Calculated properties

ZrW$_3$Si$_2$ in No. 42 was studied in MACE-MPA-0 (machine-learned potential), where its bulk modulus equals 267 GPa.
BaHSeI in No. 186 was studied in SevenNet-0 (machine-learned potential), where its lowest optical phonon at the zone centre (negative if imaginary) equals 17.24 cm⁻¹.
Ag2CuInS4 in I-42m (+0.8% biaxial strain in the (001) plane) was studied in r²SCAN, where its strain normal to the (001) plane equals -1.158 %.
Within rVV10+U, Gd$_2$Rh$_3$Al in No. 166 (at 7.5 GPa) is found to have a net moment of 2.38 μB per atom.
CsCl-type SrSe was studied in r²SCAN (remark: doubtful), where its mean electron mass equals 0.41 electron masses.
Within SOGGA11, Pt2Ni in P-3m1 is found to have a volume of 14.2 Å³ per atom.
Ti5P6 in Cmmm was studied in MACE-MPA-0 (machine-learned potential), where its energy of formation equals -0.87 eV per atom.
Within r²SCAN, Sr$_2$Cu$_2$O$_5$ in No. 55 (uniaxially strained by -2% along [001]) is found to have a volume of 12.2 Å³ per atom.
In experiments on RbAuF4 (I4/mcm) at ambient pressure, the volume is 18.86 Å³/atom (diffraction). RbAuF$_4$ in No. 123 (at 5 GPa) was studied in LDA, where its volume equals 17.2 Å³ per atom.
Within OFR2, V3Fe2Pt in P3m1 (remark: doubtful: it includes the strain energy of another functional's geometry) is found to have an energy of formation of 0.05 eV per atom.
PtS$_2$Cl$_6$ in No. 2 (at 2 GPa) was studied in r2SCAN+D3(BJ), where its mean electron mass equals 0.72 electron masses.
LiPO$_2$ in No. 11 was studied in HSE06+D3, where its theoretical smallest direct gap equals 4.788 eV.
Within r²SCAN, TiMoTaC$_3$ in No. 156 (uniaxially strained by -3% along [0001]) is found to have a density of states within about 0.2 eV of the Fermi level of 0.386 states/eV per atom, an energy relative to the unstrained cell of 13.73 meV/atom and a uniaxial stress, positive in tension of -13.75 GPa.
Within MS-PBEl, CuMn$_2$InS$_4$ in No. 121 (lattice fixed to that of CuMn$_2$InSe$_4$) is found to have a theoretical smallest direct gap of 0.996 eV.
Within PET-OMat-S (machine-learned potential), La$_4$AlGa$_3$O$_{12}$ in No. 2 is found to have a shear modulus (Hill average) of 82.60 GPa, a Young's modulus (Hill average) of 211.1 GPa, a Poisson's ratio (Hill average) of 0.278, a longitudinal speed of sound in a polycrystal of 6.272 km/s, a transverse speed of sound in a polycrystal of 3.481 km/s and an elastic Debye temperature of 504.5 K.
Within HSE12, HfAg$_8$ in No. 139 is found to have a theoretical band gap of 0.00 eV.
Within MN12-SX, Pb$_6$S$_2$SeTe$_3$ in No. 12 is found to have a theoretical band gap of 1.33 eV.
Within HSE06, Nb4AlSn in I422 is found to have a lowest optical phonon at the zone centre (negative if imaginary) of 93.62 cm⁻¹.
Within EAM (force field), Fe$_5$Pt$_4$Ni$_4$ in No. 87 (at 4 GPa) is found to have a volume of 11.6 Å³ per atom.
Within PBEsol+DMFT, orthorhombic perovskite CaVO$_3$ is found to have a largest lasting moment of a d shell in the paramagnet of 0.410 μB, a largest instantaneous moment of a d shell of 1.573 μB and a mass enhancement of the quasiparticles of 1.648.
Within OFR2, ZrPd$_2$CoSi$_4$ in No. 6 (remark: doubtful: it includes the strain energy of another functional's geometry) is found to have an energy of formation of -0.50 eV per atom.
BaCuO$_2$ in No. 65 (uniaxially strained by +1.6% along [010]) was studied in r²SCAN, where its energy relative to the unstrained cell equals 2.740 meV/atom and its uniaxial stress, positive in tension equals 3.570 GPa.
ScRhInAl$_4$ in No. 123 was studied in HSE06, where its density of states within about 0.2 eV of the Fermi level equals 0.225 states/eV per atom, its shear modulus (Hill average) equals 61.69 GPa, its Young's modulus (Hill average) equals 154.6 GPa, its elastic constant C11 equals 209.9 GPa, its elastic constant C12 equals 45.72 GPa and its elastic constant C13 equals 58.21 GPa.
Pt8Cu in I4/mmm was studied in HSE06, where its energy of formation equals -0.09 eV per atom.